Calculated properties

Ni7CuN2 (space group P4/mmm) was studied in HSE12s, where its calculated band gap equals 0.00 eV.
HfFePd6 (space group P4/mmm) (-1.6% biaxial strain in the (001) plane) was studied in r²SCAN+rVV10, where its calculated band gap equals 0.00 eV.
CsUTiTe5 (space group Pmma, #51) ((001) plane strained biaxially by +2.4%) was studied in AM05, where its calculated band gap equals 0.00 eV.
Cu2TlAlSe4 (space group I-42m) was studied in PBEsol, where its calculated band gap equals 0.00 eV.
Within HSE06, ordered Sc0.25Al0.75N (space group R3m, #160) ((11-20) plane strained biaxially by -0.75%) is found to have a calculated band gap of 4.19 eV.
Within r²SCAN+rVV10, FeIr3 (space group I4/mmm, #139) is found to have a calculated band gap of 0.00 eV.
Within vdW-DF2, ordered Hf0.5Ti0.5SSe (space group P2/m, #10) is found to have a calculated band gap of 0.24 eV.
Ba2BiTaO6 (space group C2/m, #12) ([010] axis strained uniaxially by -4.5%) was studied in HSE06, where its calculated band gap equals 3.19 eV. In experiments on Ba2BiTaO6 (R-3), the band gap is 3.2 eV (film, 40 nm, optical absorption).
Within QSGW, bcc SF6 (external pressure of 8 GPa) is found to have a calculated band gap of 14.48 eV.
Within HSE06, Sr4Pd8Bi3Sb (space group Fmm2, #42) ((010) plane strained biaxially by -1.5%) is found to have a calculated band gap of 0.00 eV.
SnHg3S4 (space group P-43m) (-1% biaxial strain in the (001) plane) was studied in GW (G₀W₀@r²SCAN), where its calculated band gap equals 0.96 eV.
Within TPSS, MoSiC2 (space group P-4m2) (at 7.5 GPa) is found to have a calculated band gap of 0.00 eV.
Within M08-HX, C6H12Se2 (space group P-1, #2) is found to have a calculated band gap of 5.12 eV.
Within LDA, In2NP (space group P3m1, #156) (P3m1 ordering, 25% unlike pairs) is found to have a calculated band gap of 0.00 eV.
Pt2Pd2Ni5 (space group C2/m, #12) was studied in OFR2, where its calculated band gap equals 0.00 eV.
Ar (space group R-3m, #166) (external pressure of 2 GPa) was studied in DD-RSH-CAM, where its calculated band gap equals 14.54 eV. In experiments on Ar (solid) at ambient pressure, the band gap is 14.2 eV (direct).
Within rMS-RPBEl, La2Pd3CuGa4 (space group P-4m2, #115) is found to have a calculated band gap of 0.00 eV.
HfNb3Si2Ge2 (space group Pm) was studied in rev-vdW-DF2, where its calculated band gap equals 0.00 eV.
Within HSE06, CsZnCdBO3Cl2 (space group R3) (at 1 GPa) is found to have a calculated band gap of 4.85 eV.
Within HSE06, K2PdF3Cl (space group Amm2, #38) is found to have a calculated band gap of 3.32 eV.
Within HSE06, AuNi2InSn4 (space group P-3m1) (-0.5% biaxial strain in the (11-20) plane) is found to have a calculated band gap of 0.00 eV.
ScCu (space group Pm-3m, #221) (at the lattice parameters of ScAg) was studied in r2SCAN, where its calculated band gap equals 0.00 eV. Measurements on unstrained ScCu (CsCl type, Pm-3m) find a band gap of 0 eV (a metal, no gap).
Sc2PSe (space group Pmmn, #59) ((001) plane strained biaxially by +1.5%) was studied in HSE12, where its calculated band gap equals 0.00 eV.
Within SCAN+rVV10, C8H26Al2N4 (space group P-1, #2) is found to have a calculated band gap of 4.01 eV.
GaCoF6 (space group R-3) (at 10 GPa) was studied in r2SCAN, where its calculated band gap equals 0.00 eV.
Within PBEsol, ordered Sr0.5Ca0.5Ni4Sn2 (space group I422, #97) ((110) plane strained biaxially by +2.4%) is found to have a calculated band gap of 0.00 eV.
MnCu3Zn4 (space group P4/mmm, #123) ((100) plane strained biaxially by +1.5%) was studied in WC, where its calculated band gap equals 0.00 eV.
Co3Al2 (space group P4/mmm, #123) was studied in optPBE-vdW, where its calculated band gap equals 0.00 eV.
Within HSE06@PBE, ordered Al0.5Ga0.5N (space group P3m1, #156) ([0001] axis strained uniaxially by -2.4%) is found to have a calculated band gap of 4.31 eV.
Ti3VB4 (space group Cm, #8) ([100] axis strained uniaxially by +1.5%) was studied in HSE06, where its calculated band gap equals 0.00 eV.
Ba4PTe2Br (space group I4/mmm) was studied in r2SCAN, where its calculated band gap equals 1.15 eV.
Within HSE06, ferroelectric orthorhombic HfO2 (-2.25% uniaxial deformation along [001], cell otherwise fixed) is found to have a calculated band gap of 6.17 eV. As measured, HfO2 (phase not stated) has a band gap of 6.0 eV (gate dielectric).